First-principles data

Ca₃VN₃ [Cmcm, no. 63] by r²SCAN -> K0 94 GPa
FeNiSi [Pnma, no. 62] by r²SCAN -> K0 173 GPa
orthorhombic MoGe₂ by r²SCAN -> K0 172 GPa
MgBe₂Se₃ [Cmc2₁, no. 36] by r²SCAN -> K0 68 GPa
ScRhGe [P6̄2m, no. 189] by r2SCAN+rVV10 -> K0 158 GPa
Co₁₀OsB₃ [Fm3̄m, no. 225] by r²SCAN -> K0 255 GPa
CaCo₂Si₂ [I4/mmm, no. 139] by r²SCAN -> K0 120 GPa
Ni2GeO4 [Fd-3m] by r2SCAN+U -> K0 208 GPa; vs experimental value: bulk modulus = 203 GPa
theta-Al₂O₃ by r2SCAN+rVV10 -> K0 207 GPa; vs experimental value: Al2O3 (phase not stated): bulk modulus = 239 GPa
Cu₂InAlSe₂S₂ [P1, no. 1] by r²SCAN -> K0 73 GPa
Sr₄PI₅ [C2/m, no. 12] by r²SCAN -> K0 17 GPa
MgCdTi₂O₆ [R3, no. 146] by r²SCAN -> K0 171 GPa
Hf₃SiO₈ [P4̄3m, no. 215] by r²SCAN -> K0 253 GPa
BaZn₂F₆ [P3̄1m, no. 162] by r²SCAN -> K0 67 GPa
W₂Mn₃Si [P6₃/mmc, no. 194] by r²SCAN -> K0 253 GPa
ScAuSi [P6̄m2, no. 187] by r²SCAN -> K0 125 GPa
LaGaTe₂ [P2₁/m, no. 11] by r2SCAN+rVV10 -> K0 51 GPa
Th₂TiAl₃ [R3̄m, no. 166] by r²SCAN -> K0 87 GPa
TaIrBe [Pnma] by r²SCAN -> K0 250 GPa
Ti3TaC4 [Pm-3m] by r²SCAN -> K0 286 GPa
SrZrP₂ [R3̄m, no. 166] by r²SCAN -> K0 81 GPa
Fe23O25 [P-1] by r2SCAN+U -> K0 170 GPa; vs experimental value: Fe0.92O (alloy, rock-salt (B1), Fm-3m): bulk modulus = 147 GPa (298 K, isothermal, pressure derivative fixed at 4, diamond-anvil x-ray diffraction)
Ca₃LaCr₂Ti₂O₁₂ [Pm, no. 6] by r²SCAN -> K0 195 GPa
Mn₁₇Fe₁₂ [I4̄3m, no. 217] by r²SCAN -> K0 95 GPa
GdCd3 [P63/mmc] by r²SCAN -> K0 61 GPa
Sc3As2 [Pnma] by r²SCAN -> K0 91 GPa
Nd₃Ni₂Al₅ [Immm, no. 71] by r²SCAN -> K0 67 GPa
HfWO₄ [C2/m, no. 12] by r²SCAN -> K0 172 GPa
CaCu₂O₄ [I4₁/a, no. 88] by r²SCAN -> K0 132 GPa
ZnBeGe₂N₄ [Pmn2₁, no. 31] by r²SCAN -> K0 199 GPa
B13C2 [R-3m] by r²SCAN -> K0 229 GPa; vs experimental value: bulk modulus = 239 GPa (trigonal boron carbide, ordered, single crystal, 293 K, single-crystal XRD in diamond anvil cell)
Ca₂YBiO₆ [R3, no. 146] by r²SCAN -> K0 128 GPa